## Pt3Ni5Si8 in Pm, neutral Si interstitial, 32-atom cell
GGA-PBE results
density of states within about 0.4 eV of the Fermi energy: 0.302 states/eV per atom

## MoTe4Br in P-1, sheet, 1 layer
LDA results
E$_{vac}$ − E$_{CBM}$: 4.1 eV

## rhombohedral GaInTe$_2$ in R$\bar{3}$m, (11$\bar{2}$0) facet, 8.3 Å film
PW91 results
density of states within about 0.2 eV of the Fermi energy: 0.404 states/eV per atom

## trigonal MoS$_3$SeW in P3m1
PBE0 results
calculated largest eigenvalue gap in the neighborhood of the Fermi level: 2.191 eV
calculated energy of the lowest unoccupied state relative to the highest occupied state: 2.191 eV

## tetragonal CrNbO$_4$ in I$\bar{4}$m2, (100) facet, 3.9 Å film
AM05 results
ionization potential (IP): 4.9 eV

## rhombohedral AgInSSe in R3m
GGA-PBEsol results
average volume per atom: 20 Å3/atom

## monoclinic Co$_2$IrNi$_4$PtSi$_8$ in Pm
GGA-PBE results
average volume per atom: 13 Å3/atom

## monoclinic IrNiPt$_6$Si$_8$ in Cm
PET-OMat-S (machine-learned potential) results
polycrystalline shear modulus in the Voigt-Reuss-Hill approximation: 70.55 GPa
modulus of elasticity (Hill average): 187.2 GPa
highest phonon frequency at q = 0 for the cell used in the calculation: 424.7 cm^-1
Pt$_3$NiSi$_4$–Pt$_3$IrSi$_4$ mixing energy (Cm endmembers as reference): 0.720 meV atom⁻¹
Poisson's ratio from the Hill-averaged bulk and shear moduli: 0.327
polycrystalline longitudinal elastic wave velocity v$_l$: 4.875 km/s

## hexagonal FeInO$_3$ in P6$_3$/mmc
rSCAN results
density of states within about 0.4 eV of the Fermi energy: 0.228 states/eV per atom
spin polarisation near the Fermi level: 26.90 %
largest local magnetic moment (spin contribution): 4.008 Bohr magnetons

## PdZn in R-3m, (11-20) surface, 4.2 Å film
GGA-PBEsol results
density of states within about 0.2 eV of the Fermi energy: 0.410 states/eV per atom

## CdGeO3 ilmenite in R-3, Sb substituting for Cd, 25% Sb
r²SCAN results
net μ$_{spin}$ per cell: 0.965 Bohr magnetons
largest local magnetic moment (spin contribution): 0.154 Bohr magnetons

## orthorhombic Pd$_5$PtSi$_3$ in Amm2, (010) facet, 16.7 Å film
r²SCAN results
density of states within about 0.2 eV of the Fermi energy: 0.207 states/eV per atom

## tetragonal GaN$_2$Sc in P4/mmm
MACE-MPA-0 (machine-learned potential) results
average volume per atom: 11 Å3/atom

## monoclinic InSe, free-standing 2D crystal, 2 layers
PBE+D3(BJ) results
E$_{vac}$ − E$_{CBM}$: 4.0 eV
experiment: InSe (layered, R3m): electron affinity 4.45 eV (few layers)

## w-InN, N-site As (AsN), 1 in 18
MACE-MPA-0 (machine-learned potential) results
ΔE$_{sub}$: 0.8 eV

## orthorhombic GeTe$_4$Zr in Cmc2$_1$
HSE06@PBE results
calculated E$_g$: 0.9 eV
experiment: optical gap 0.5 eV (roughly, an indirect gap, at room temperature, from a Tauc plot, on bulk flakes)

## Te5Se in P2, (100) surface, 5.8 Å film
rSCAN results
ionization potential (IP): 5.6 eV

## tetragonal KLaO$_6$Ti$_2$ in P4/mmm, neutral vacant La site (VLa), 40-atom cell
r²SCAN results
largest local magnetic moment (spin contribution): 0.219 Bohr magnetons

## TiGe2 in Immm, (010) surface, 8.8 Å film
optB86b-vdW results
WF: 4.4 eV

## orthorhombic MnO$_4$V in Pmn2$_1$, (100) facet, 4.3 Å film
WC results
E$_{vac}$ − E$_{CBM}$: 5.9 eV

## SiGe in P1
r²SCAN results
calculated E$_g$: 0.0 eV
experiment: Si0.5Ge0.5 (alloy, amorphous): optical gap 1.45 eV (film, hydrogenated a-Si,Ge:H, about 50 at.% Ge, glow discharge, Tauc plot)

## YSc2F9 in P-3m1
r²SCAN+D3(BJ)-ATM results
average high-frequency dielectric constant: 2.027
direction-averaged n(0): 1.424
Δn (n$_e$ − n$_o$): 0.000

## Li3Zn in Fm-3m, Sn substituting for Zn, 1 in 8
PBE+D3(BJ) results
remark: doubtful: it includes the strain energy of another functional's geometry
ΔE$_{sub}$: -1.4 eV

## tetragonal As$_3$GaIn$_2$ in I$\bar{4}$m2, neutral vacant As site (VAs) (next to 4 In), 30-atom cell, from the pure elements
GGA-PBEsol results
defect formation enthalpy ΔH$_f$: 2.1 eV